Calculated properties

crystal & space group & observed & functional & result \\
\hline
Sc2CrVO6 & R3 & - & r2SCAN+U shifted to the HSE06 gap & n$_o$(589 nm) 2.20; refractive index n$_c$ at 589 nm 2.16 \\
C$_{10}$H$_8$ClN$_3$O$_4$ & P2$_1$ & - & r2SCAN+rVV10 shifted to the HSE06 gap & n (λ = 589 nm, E at 37° to c) 1.67; index of refraction along b at a wavelength of 589 nm 1.81; n(589 nm) at 44° from the a axis 2.02 \\
Cu$_3$VTeS$_3$ & R3m & - & r2SCAN shifted to the HSE06 gap & n$_o$(589 nm) 3.50; refractive index n$_c$ at 589 nm 3.76 \\
GaAlTeS & P3m1 & - & r2SCAN+rVV10 shifted to the HSE06 gap & n$_o$(589 nm) 3.00; refractive index n$_c$ at 589 nm 2.91 \\
C$_8$H$_7$BrO$_3$ & C2/c & - & r2SCAN+rVV10 shifted to the HSE06 gap & index of refraction along b at a wavelength of 589 nm 1.65; refractive index at 589 nm nearly normal to the bc plane 1.87; n (λ = 589 nm, E at 6° to c) 1.98 \\
KCuFeSe$_2$ & I-4m2 & - & r2SCAN shifted to the HSE06 gap & n$_o$(589 nm) 2.63; refractive index n$_c$ at 589 nm 2.45 \\
K3TlCl4 & I4/mmm & - & r2SCAN+rVV10 shifted to the HSE06 gap & n$_o$(589 nm) 1.76; refractive index n$_c$ at 589 nm 1.72 \\
Ba$_4$TiSb$_4$ & P4$_2$/nmc & - & r2SCAN+rVV10 shifted to the HSE06 gap & n$_o$(589 nm) 3.25; refractive index n$_c$ at 589 nm 2.94 \\
orthorhombic BFO & - & BiFeO3 (R3c): refractive index = 2.91 (at 1550 nm, 298 K, polycrystalline film, graded-index model, spectroscopic ellipsometry); BiFeO3 (rhombohedral 3m perovskite, R3c): refractive index = 2.836 (film, 47 nm, at 800 nm, in the basal plane, spectroscopic ellipsometry) & r2SCAN+U shifted to the HSE06 gap & a-axis refractive index at 589 nm 2.74; index of refraction along b at a wavelength of 589 nm 2.74; refractive index n$_c$ at 589 nm 2.78 \\
C5H9N5S & P21/c & - & r2SCAN+rVV10 shifted to the HSE06 gap & index of refraction along b at a wavelength of 589 nm 1.80; refractive index n$_c$ at 589 nm 1.81; n(589 nm) for E ⊥ bc 2.04 \\
LiTlOsBr6 & P-31c & - & r2SCAN+rVV10 shifted to the HSE06 gap & n$_o$(589 nm) 2.42; refractive index n$_c$ at 589 nm 2.67 \\
barium tin tetrafluoride & R-3m & - & r2SCAN shifted to the HSE06 gap & n$_o$(589 nm) 1.75; refractive index n$_c$ at 589 nm 1.73 \\
Cs$_2$Tb$_2$HfTe$_6$ & C2/m & - & r2SCAN+rVV10 shifted to the HSE06 gap & refractive index along c* at a wavelength of 589 nm 2.69; a-axis refractive index at 589 nm 3.44; index of refraction along b at a wavelength of 589 nm 3.52 \\
K4I2O9 & P63/mmc & - & r2SCAN shifted to the HSE06 gap & n$_o$(589 nm) 1.68; refractive index n$_c$ at 589 nm 1.73 \\
MgCoMnO$_4$ & P2/m & - & r2SCAN+U shifted to the HSE06 gap & n (λ = 589 nm, E at 33° to c) 2.11; n(589 nm) at 14° from the a axis 2.27; index of refraction along b at a wavelength of 589 nm 2.41 \\
neodymium orthoantimonate & P2$_1$/c & - & r2SCAN shifted to the HSE06 gap & n(589 nm) at 15° from the a axis 1.97; n (λ = 589 nm, E at 25° to c) 2.01; index of refraction along b at a wavelength of 589 nm 2.02 \\
diindium triselenide & P-3m1 & - & r2SCAN+rVV10 shifted to the HSE06 gap & n$_o$(589 nm) 3.32; refractive index n$_c$ at 589 nm 3.43 \\
CoAsP & P2$_1$/c & - & r2SCAN shifted to the HSE06 gap & refractive index at 589 nm nearly normal to the bc plane 4.91; index of refraction along b at a wavelength of 589 nm 4.86; n (λ = 589 nm, E at 9° to c) 5.16 \\
tetragonal tungstic oxide & P4/ncc & WO3 (P21/c): refractive index = 2.5 (single crystal, 298 K, mean of principal indices, modified Chaulnes method), refractive index = 2.3 & r2SCAN shifted to the HSE06 gap & n$_o$(589 nm) 2.63; refractive index n$_c$ at 589 nm 2.29 \\
CaSn$_4$Te$_5$ & Immm & - & r2SCAN+rVV10 shifted to the HSE06 gap & a-axis refractive index at 589 nm 3.76; index of refraction along b at a wavelength of 589 nm 3.08; refractive index n$_c$ at 589 nm 4.13 \\
AgW(PO$_4$)$_2$ & C2/m & - & r2SCAN+U shifted to the HSE06 gap & n(589 nm) at 22° from the a axis 1.92; refractive index for 589 nm light polarised at an angle of 22° to the b-axis 1.99; n (λ = 589 nm, E at 25° to c) 2.01 \\
ZnCoCm$_2$O$_6$ & R-3 & - & r2SCAN+U shifted to the HSE06 gap & n$_o$(589 nm) 2.86; refractive index n$_c$ at 589 nm 2.79 \\
C$_{14}$H$_{16}$BrNO$_4$ & P2$_1$ & - & r2SCAN+rVV10 shifted to the HSE06 gap & n(589 nm) at 10° from the a axis 1.69; RI at 589 nm (close to the ab-plane normal) 1.87; index of refraction along b at a wavelength of 589 nm 2.00 \\
Na$_2$Ga$_2$O$_3$ & C2/m & - & r2SCAN shifted to the HSE06 gap & index of refraction along b at a wavelength of 589 nm 1.92; n(589 nm) at 3° from the a axis 1.92; RI at 589 nm (close to the ab-plane normal) 1.96 \\
NpCm$_2$N$_4$ & Pbam & - & r2SCAN shifted to the HSE06 gap & a-axis refractive index at 589 nm 3.51; index of refraction along b at a wavelength of 589 nm 3.44; refractive index n$_c$ at 589 nm 3.46 \\
Li$_4$IBr$_2$Cl & Pmn2$_1$ & - & r2SCAN+rVV10 shifted to the HSE06 gap & a-axis refractive index at 589 nm 1.73; index of refraction along b at a wavelength of 589 nm 1.73; refractive index n$_c$ at 589 nm 1.74 \\
CaNi2RuO6 & R3 & - & r2SCAN+U shifted to the HSE06 gap & n$_o$(589 nm) 2.17; refractive index n$_c$ at 589 nm 1.69 \\
Li$_2$HgGa$_2$Cl$_6$ & P-1 & - & r2SCAN+rVV10 shifted to the HSE06 gap & n(589 nm) at 34° from the a axis 1.81; refractive index for 589 nm light polarised at an angle of 58° to the b-axis 1.84; n (λ = 589 nm, E at 33° to c) 1.88 \\
CsTlSnCl$_4$ & I4mm & - & r2SCAN+rVV10 shifted to the HSE06 gap & n$_o$(589 nm) 2.46; refractive index n$_c$ at 589 nm 2.05 \\
C$_{22}$H$_{24}$Cd$_2$N$_6$O$_{14}$ & P-1 & - & r2SCAN+rVV10 shifted to the HSE06 gap & n(589 nm) at 25° from the a axis 1.53; n (λ = 589 nm, E at 44° to c) 1.88; n (λ = 589 nm, E at 58° to c) 1.91 \\
K$_2$MnRbS$_4$ & I-42m & - & r2SCAN+rVV10 shifted to the HSE06 gap & n$_o$(589 nm) 3.11; refractive index n$_c$ at 589 nm 2.52 \\
C19H14Cl2N2O & P-1 & - & r2SCAN+rVV10 shifted to the HSE06 gap & refractive index for 589 nm light polarised at an angle of 41° to the b-axis 1.69; n (λ = 589 nm, E at 47° to c) 2.09; n(589 nm) at 31° from the a axis 2.43 \\